SCAN gives Ba1 Cr1 O6 P1 [P312, no. 149] (on the lattice of BaMoPO6) a largest spin moment on one atom of 1.216 μB.

PBEsol predicts that Ti2Ni4ZnAl [P-3m1] (-3.6% uniaxial strain along [1-100]) has a density of states within about 0.2 eV of the Fermi level of 0.762 states/eV per atom, an energy relative to the unstrained cell of 9.976 meV/atom and a uniaxial stress, positive in tension of -6.938 GPa.

r2SCAN gives Nb2 Re7 [P-3m1, no. 164] (on the lattice of V2Re7) a mean distance to the nearest neighbour of 2.620 Å and a mean distance from the Nb site to its 8 nearest neighbours of 2.645 Å.

r2SCAN predicts that Ni3CoSn3 [Cm] has a magnetic moment of 0.26 μB/atom.

rev-vdW-DF2 gives SO3 [P21/c] (-2% uniaxial strain along [001]) an electron effective mass of 0.82 m_e.

MACE-MPA-0 (machine-learned potential) gives Co5 Ir3 [Pmm2, no. 25] a bulk modulus of 249 GPa.

HSE03 gives Co2 N1 [Pbcn, no. 60] a volume of 8.7 Å³/atom. Experiment gives Co2 N1 (Pnnm) a volume of 9.52 Å³/atom (diffraction).

PBEsol predicts that Ag3 Ni2 Y3 [P-62m, no. 189] (-2% biaxial strain in the (0001) plane) has a volume of 19.3 Å³/atom.

PBEsol+DMFT predicts that Ge6 Ta1 V2 [C222, no. 21] has a largest lasting moment of a d shell in the paramagnet of 0.308 μB, a largest instantaneous moment of a d shell of 1.917 μB and a mass enhancement of the quasiparticles of 1.239.

r2SCAN predicts that Co3 Si1 U2 [P6_3/mmc, no. 194] has a density of states within about 0.4 eV of the Fermi level of 0.954 states/eV per atom, a spin polarisation near the Fermi level of 23.24 % and a largest spin moment on one atom of 0.923 μB.

HSE06 predicts that Sb1 Ta8 [I4/mmm, no. 139] has a computed band gap of 0.00 eV.

revTPSS gives Al3 Co1 Ni1 [Imm2, no. 44] a density of states within about 0.2 eV of the Fermi level of 0.608 states/eV per atom.

r²SCAN+D3(BJ)-ATM gives C22H32S4 [P-1, no. 2] an electron effective mass of 2.54 m_e.

LDA predicts that RuCo2Ni2 [C2/m] has a magnetic moment of 0.79 μB/atom.

r2SCAN predicts that HfTa2VC3 [R3m] (-2% biaxial strain in the (0001) plane) has a lattice constant a of 3.057 Å, a lattice constant c of 30.76 Å, a density of 12.55 g/cm³, a mean distance to the nearest neighbour of 2.153 Å, a shortest distance from Ta to its first shell of neighbours of 2.176 Å and a longest distance from Ta to its first shell of neighbours of 2.268 Å.

r2SCAN predicts that F6 Ga1 H6 In1 N2 [Cm, no. 8] (+2% biaxial strain in the (001) plane) has an energy relative to the unstrained cell of 0.890 meV/atom and a mean in-plane stress, positive in tension of 1.139 GPa.

BEEF-vdW predicts that Fe4 Ga1 In1 N2 [P-6m2, no. 187] has a magnetic moment of 0.44 μB/atom.

HSE06+D3(BJ) gives Hf1 S8 Sn2 Ti1 [P2/m, no. 10] a computed smallest direct gap of 0.710 eV.

r²SCAN+D3(BJ) gives Pt2 Se3 Te3 Ti1 [P31m, no. 157] (+1.2% biaxial strain in the (0001) plane) a volume of 24.7 Å³/atom.

PBEsol+SOC predicts that Mn1 S6 Y2 Zr1 [R3, no. 146] (spins parallel) has a magnetic moment of 0.50 μB/atom.

HSE06 predicts that N2 Te1 Zr2 [Immm, no. 71] (+1% biaxial strain in the (001) plane) has a lattice constant a of 3.768 Å, a lattice constant b of 4.140 Å, a lattice constant c of 12.62 Å, a density of 5.705 g/cm³, a mean distance to the nearest neighbour of 2.324 Å and a shortest distance from Te to its first shell of neighbours of 2.991 Å.

PBEsol predicts that Co1 Ru1 Si2 Ti2 [R3m, no. 160] has a volume of 15.2 Å³/atom.

r2SCAN gives Ag1 Ca4 Pt1 [C2/c, no. 15] (+2.4% biaxial strain in the (001) plane) a lattice constant a of 9.654 Å, a lattice constant b of 13.99 Å, a lattice constant c of 6.719 Å, a density of 4.137 g/cm³, a mean distance to the nearest neighbour of 2.996 Å and a shortest distance from Pt to its first shell of neighbours of 2.923 Å.

rev-vdW-DF2 predicts that Ge3Si6C5 [R3m] (at 3 GPa) has a density of states within about 0.4 eV of the Fermi level of 0.258 states/eV per atom.

PBEsol gives Mn1 N2 Si1 [R-3m, no. 166] (remark: not the ground state) a density of states within about 0.4 eV of the Fermi level of 0.530 states/eV per atom and a largest spin moment on one atom of 2.398 μB.

r²SCAN+D3(BJ) gives Ga1 S2 Sb3 Se2 Te2 [Cm, no. 8] a computed smallest direct gap of 0.593 eV.

SevenNet-0 (machine-learned potential) gives Co3 Cu1 Nb2 [R-3m, no. 166] a shear modulus (Hill average) of 55.11 GPa, a Young's modulus (Hill average) of 152.0 GPa, an elastic constant C11 of 291.8 GPa, an elastic constant C12 of 168.9 GPa, an elastic constant C13 of 162.6 GPa and an elastic constant C33 of 311.9 GPa.

PBEsol predicts that C1 Fe2 Mn1 Sc1 [P4/mmm, no. 123] (remark: doubtful) has a magnetic moment of 0.73 μB/atom.

r2SCAN predicts that As1 H4 O8 P1 Rb2 [C2, no. 5] has a formation energy of -1.74 eV/atom.

HSE12 predicts that As4 Ti1 Zr3 [P3m1, no. 156] (at 5 GPa) has a density of states within about 0.2 eV of the Fermi level of 0.239 states/eV per atom.

RPA@r²SCAN gives B2 Co1 O6 Pb1 [R-3, no. 148] a formation energy of -1.83 eV/atom.

r²SCAN+rVV10 predicts that C4 N5 Se3 [P-1, no. 2] (+1% biaxial strain in the (001) plane) (remark: doubtful: the average over energy may be far from the value at the Fermi level itself, and can even change the other way) has a density of states within about 0.4 eV of the Fermi level of 0.185 states/eV per atom.